Computed values

formula & symmetry & system & functional & calculated minimum vertical band gap [eV] & experimental value \\
\hline
ZnCdCaS$_3$ & Cm & - & HSE06 & 3.003 & - \\
NbCuO$_3$ & C2/m & +2% equibiaxial strain in (001) & evGW0@r2SCAN & 2.589 & unstrained NbCuO3 (C2/m): smallest direct gap 2.09 eV (powder, diffuse reflectance) \\
Zn$_2$Hg$_4$S$_3$Se$_3$ & P3m1 & -1.5% equibiaxial strain in (0001) & revPBE0 & 1.058 & - \\
ordered Mg$_{0.5}$Cd$_{0.25}$Zn$_{0.25}$Se & P-4m2 & -2% equibiaxial strain in (110) & LDA & 1.353 & - \\
ordered MgAl$_{1.5}$In$_{0.5}$O$_4$ & Cm & - & DD-r2SCANH+SOC & 6.835 & - \\
antimony trisulfide (Sb$_2$S$_3$) & P2$_1$/c & - & HISS & 2.608 & Sb2S3 (Pnma): smallest direct gap 1.72 eV (single crystal, direct, optical absorption) \\
MgGeP2 & I-42d & +2.4% uniaxial strain along [001], other dimensions held & HISS & 2.544 & unstrained MgGeP2 (sphalerite, F-43m): band gap 2.0 eV \\
ordered Ga$_{0.75}$Al$_{0.25}$P$_{0.5}$As$_{0.5}$ & Pmm2 & - & HSE06 & 2.057 & - \\